DFT results

Crystal; Symmetry; System; lab value; Method; Remark; Result
BaSrAl₄Ge₄; Cmmm, orthorhombic; +3% shear strain between [100] and [001]; -; DFT-PBEsol; -; theoretical electronic band gap 0.00 eV
KCrOsO₆; P312, trigonal; -; -; SCAN; -; V/N 14.6 Å^3/atom
WHfS2Te2; P-3m1; -; -; DFT (LDA); -; density of electronic states g(E) within roughly 0.4 eV on either side of the Fermi level 0.464 states/eV per atom
Cs2Sr2PAs; P4mm; -; -; PET-OMAD-S (machine-learned potential); -; B_0 19 GPa
Ga2PAs; R-3m; -; -; optB88-vdW; -; E_form -0.24 eV atom⁻¹
ScBiIn2O6; P-6m2; -; -; DFT (r2SCAN); -; harmonic mean of the directional hole effective masses 1.826 m0
Sn₂GeZnS₄; Pm, monoclinic; -; -; DFT (LDA); -; harmonic mean of the directional hole effective masses 1.153 m0
UPtSn; F-43m, cubic; -; volume 24.14 Å³/atom (diffraction); HSE03; -; V/N 24.6 Å^3/atom
CdI2-type zirconium diselenide; -; at 0.5 GPa; -; rVV10; -; "Hill shear modulus 24.28 GPa; Hill-averaged Young's modulus 60.31 GPa; elastic stiffness coefficient c11 108.5 GPa; elastic stiffness coefficient c12 25.34 GPa; elastic stiffness coefficient c13 14.31 GPa"
M'-type lutetium tantalate; -; -1% biaxial strain in the (100) plane; unstrained LuTaO4 (P2/c): volume 11.92 Å³/atom (diffraction); DFT-PBEsol; -; V/N 11.6 Å^3/atom
Hf₂Nb₃AlN₆; Amm2, orthorhombic; -; -; DFT-PBEsol; -; density of electronic states g(E) within roughly 0.4 eV on either side of the Fermi level 0.316 states/eV per atom
sulphur dioxide (SO₂); Aea2, orthorhombic; +0.8% uniaxial strain along [100]; -; DFT (r2SCAN); -; theoretical minimum vertical band gap 3.792 eV
TaMnSe5; P21/m; spins alternating (010) planes; -; DFT (LDA); -; net magnetization 0.00 Bohr magnetons per atom
SrPdCl₆; R-3, rhombohedral; -; -; SevenNet-l3i5 (machine-learned potential); -; "elastic stiffness coefficient c44 7.01 GPa; Poisson's ratio (Hill) 0.390; speed of sound (longitudinal, polycrystalline) 2.826 km s⁻¹; shear sound speed (polycrystalline) 1.201 km s⁻¹; Debye temperature (elastic) 135.7 K"
ordered Hf₀.₈Zr₀.₂S₂; C2/m, monoclinic; +4.5% shear strain between [010] and [001]; -; B3PW91; -; theoretical electronic band gap 2.08 eV
MgCo2B2; I4/mmm; -; -; MACE-MPA-0 (machine-learned potential); -; "Hill shear modulus 100.3 GPa; Hill-averaged Young's modulus 250.3 GPa; elastic stiffness coefficient c11 285.2 GPa; elastic stiffness coefficient c12 126.8 GPa; elastic stiffness coefficient c13 107.5 GPa; elastic stiffness coefficient c33 243.9 GPa"
K₄Cd₄As₂BiSb; I4mm, tetragonal; -; -; hybrid DFT (HSE06); -; theoretical electronic band gap 0.56 eV
L12 Fe₃Ge; -; +2% uniaxial strain along [001]; unstrained Fe3Ge (Pm-3m): net moment 1.65 μB/atom (by magnetisation measurements); hybrid DFT (HSE06); -; net magnetization 2.07 Bohr magnetons per atom
Hg₄SSe₂Te; R3m, rhombohedral; -1.5% biaxial strain in the (10-10) plane; -; DFT (r2SCAN); -; theoretical electronic band gap 0.00 eV
C₄H₈N₁₀O₈; P-1, triclinic; +0.8% biaxial strain in the (010) plane; -; HSE06+BSE; -; "electron–hole binding energy of the lowest direct excitonic state 2.191 eV; lowest optically allowed excitonic transition energy 2.179 eV"
MoMnCu₆; P-6m2, hexagonal; -; -; DFT (r2SCAN); not the ground state; V/N 12.6 Å^3/atom
Hf₃Zr₃PdSb₂; P-62m, hexagonal; +4.5% biaxial strain in the (0001) plane, other dimensions held; -; WC; -; density of electronic states g(E) within roughly 0.2 eV on either side of the Fermi level 0.612 states/eV per atom
CdH₂; P4₂/mnm, tetragonal; -; -; AM05; -; theoretical minimum vertical band gap 1.725 eV
Ti₈NiCd₃; P4/mmm, tetragonal; -; -; DFT (r2SCAN); -; E_form -0.14 eV atom⁻¹
SnSSe; Cmc2₁, orthorhombic; -; SnSSe (alloy, P-3m1): band gap 1.59 eV (nanostructure, diffuse reflectance); B1WC; -; theoretical electronic band gap 1.66 eV
Li₂CaPbCl₆; R3, rhombohedral; -; -; PET-OMAD-S (machine-learned potential); -; E_form -1.82 eV atom⁻¹
Cu3Fe2Co; Pm; at 6 GPa; -; DFT (r2SCAN); -; theoretical electronic band gap 0.00 eV
SrMg2Ti2O7; Cm; Cm order with 50% unlike pairs; -; hybrid DFT (HSE06); -; ΔE relative to the Imm2 configuration 99.64 meV atom⁻¹
C₇H₈N₄Te; P2₁, monoclinic; -; -; SCAN; doubtful; electron effective mass m* 5.18 m0
zinc selenide (ZnSe); P6₃mc, hexagonal; started as P63mc (form 1); ZnSe (F-43m): band gap 2.67 eV (300 K, direct); DFT-PBEsol; -; theoretical minimum vertical band gap 1.247 eV
Zr₅Ru₄Co; P4/mmm, tetragonal; at 9 GPa; -; DFT-PBEsol; -; V/N 15.9 Å^3/atom
In₄Ge₄Te₃S; Pm, monoclinic; -; -; evGW0@r²SCAN; -; theoretical electronic band gap 0.63 eV